First-principles data

Q: What does DFT-HSE06 give for AgCuCdSnSeS3 in P1?
A: The V/N is 23.9 A^3/atom.

Q: What does DFT (LDA) give for W5Mo in P4/mmm?
A: The V/N is 15.4 A^3/atom.

Task: estimate the DFT-HSE06 result for HfTa4 in C2/m.
Answer: V/N 18.9 A^3/atom

Task: estimate the vdW-DF2 result for NbVW in P4/nmm.
Answer: V/N 16.8 A^3/atom

Task: estimate the DFT-HSE06 result for Fe3Ge in Pm-3m.
Answer: V/N 12.8 A^3/atom
In the lab, Fe3Ge (P63/mmc) shows a volume of 12.21 Å³/atom (diffraction).

Task: estimate the DFT-r2SCAN result for ZrVCoSi2 in I-4m2.
Answer: V/N 14.7 A^3/atom

Q: What does PET-OMat-S (machine-learned potential) give for CsCdCl2Br in P4/mmm?
A: The V/N is 32.1 A^3/atom.

Task: estimate the DFT-PBEsol result for ordered InCl0.4Br0.6 in C2/m.
Answer: V/N 32.7 A^3/atom

Q: What does rSCAN give for L12 CrPd3 in Pm-3m (remark: not the ground state)?
A: The V/N is 14.7 A^3/atom.

Q: What does PET-OMAD-S (machine-learned potential) give for ordered InAs0.4Sb0.6 in R3m?
A: The V/N is 32.0 A^3/atom.

Task: estimate the r2SCAN+SOC result for Nb2Au3 in Immm.
Answer: V/N 17.3 A^3/atom

Task: estimate the HISS result for SrRu2O6 in P-31m (+0.8% biaxial strain in the (10-10) plane) (remark: doubtful: the cells may differ in a second way, such as a distortion that only some of them made, so their differences needn't come from the stated change).
Answer: V/N 13.4 A^3/atom